DFT results

At the LDA level, MnZnTe2 (Pnnm, no. 58) shows a net magnetic moment μ of 0.69 Bohr magnetons per atom.

At the PBE level, alpha-FeSO4 (Cmcm) (spins alternating (010) planes) shows a net magnetic moment μ of 0.00 Bohr magnetons per atom.

At the PBEsol level, ZrFeAuIn (P4mm) shows a net magnetic moment μ of 0.31 Bohr magnetons per atom.

At the r²SCAN level, NaNiO2 (P-1, no. 2) shows a net magnetic moment μ of 0.00 Bohr magnetons per atom.

According to LDA (VWN), FeNi2Ge (P4/mmm, no. 123) (-1% biaxial strain in the (001) plane) (remark: not the ground state) has a net magnetic moment μ of 0.56 Bohr magnetons per atom.

According to PBEsol, Mn3AlC (Pm-3m, no. 221) has a net magnetic moment μ of 0.79 Bohr magnetons per atom. Experiment gives it a net moment of 0.72 μB/atom (extrapolated to 0 K, from the saturation magnetisation, on an induction-melted alloy).

At the rSCAN level, a two-dimensional (2D) nanosheet of VSe2 (-1% biaxial strain in its plane) shows a net magnetic moment μ of 0.33 Bohr magnetons per atom.

According to r²SCAN, MgMnAlO4 (Imma, no. 74) has a net magnetic moment μ of 0.00 Bohr magnetons per atom.

At the PBE level, CsCl-type MnHg (Pm-3m) (+3% biaxial strain in the (111) plane) shows a net magnetic moment μ of 0.00 Bohr magnetons per atom.

According to MS2, FeNiB2 (I41md, no. 109) has a net magnetic moment μ of 0.28 Bohr magnetons per atom.

At the PBEsol level, WVO4 (Cmmm, no. 65) (spins alternating (001) planes) shows a net magnetic moment μ of 0.00 Bohr magnetons per atom.

At the r²SCAN level, CrFe2Al (Fm-3m, no. 225) shows a net magnetic moment μ of 0.25 Bohr magnetons per atom. Experiment gives it a saturation moment per atom of 0.417 μB (L21, 4.2 K).

At the PBE+D3(BJ) level, VSnTe4 (P2/m, no. 10) shows a net magnetic moment μ of 0.00 Bohr magnetons per atom.

According to WC, ErTaC2 (R-3m, no. 166) has a net magnetic moment μ of 0.69 Bohr magnetons per atom.

At the PBEsol level, SbFeSe3 (R3) (-0.8% uniaxial strain along [11-20]) shows a net magnetic moment μ of 0.00 Bohr magnetons per atom.

At the PBE+D3(BJ) level, CeO (R3m, no. 160) (at 3 GPa) (remark: not the ground state) shows a net magnetic moment μ of 0.08 Bohr magnetons per atom.